Simulation summary

| Compound | Symmetry | System | Theory | Remark | Average volume per atom [Å³/atom] | experimental value |
|---|---|---|---|---|---|---|
| YFeIn5 intermetallic | P4/mmm | - | PET-OMat-S (machine-learned potential) | not the ground state | 23 | - |
| tungsten boride W2B3 | Cmcm | - | r²SCAN+rVV10 | - | 9 | - |
| iridium cobalt silicide IrCo3Si8 | Cmmm | - | SevenNet-0 (machine-learned potential) | - | 14 | - |
| Ca5Au4Cd intermetallic | P4/mmm | - | SevenNet-0 (machine-learned potential) | - | 25 | - |
| C6H8N2O2 | P21/c | at 0.5 GPa | r²SCAN+D3(BJ)-ATM | - | 8 | C6H8N2O2 (P21/c) at ambient pressure: volume = 9.13 Å³/atom (100 K, diffraction) |
| Pd2Pt2Al intermetallic | I4/mmm | +1% strain applied along the [100] axis | EAM (force field) | - | 15 | - |
| TiMnV4Mo2 intermetallic | Pmmn | -1.6% isotropic strain within the (001) plane | DFT (r2SCAN) | - | 14 | - |
| LiLaAu2Zn2 | C2/m | - | DFT (r2SCAN) | - | 20 | - |
| Hg3Zn3Se4Te2 | P3m1 | +1% isotropic strain within the (0001) plane | DFT (r2SCAN) | - | 28 | - |
| CsCl-type MnPd | - | +2.4% isotropic strain within the (001) plane | DFT (r2SCAN) | not the ground state | 15 | unstrained MnPd (Pm-3m): volume = 15.63 Å³/atom (diffraction) |
| calcium lead copper oxide CaPbCu4O6 | Pmm2 | - | DFT-PBEsol | - | 13 | - |
| ZnAl4As4S | R3m | - | SG4 | - | 22 | - |
| Sb2AsS2 | C2/m | +4.5% biaxial strain in the (100) plane | HSE06+D3 | - | 26 | unstrained Sb2AsS2 (C2/m): volume = 24.04 Å³/atom (diffraction) |
| WRuCu | I4mm | -1% biaxial strain in the (110) plane | MACE-MPA-0 (machine-learned potential) | - | 14 | - |
| ScBr2I | C2/m | - | HSE06+D3 | - | 35 | - |
| In2Al3N3P2 | R3m | - | SevenNet-0 (machine-learned potential) | doubtful: it relaxed to a cell whose proportions differ from the given one's by over 8% | 16 | - |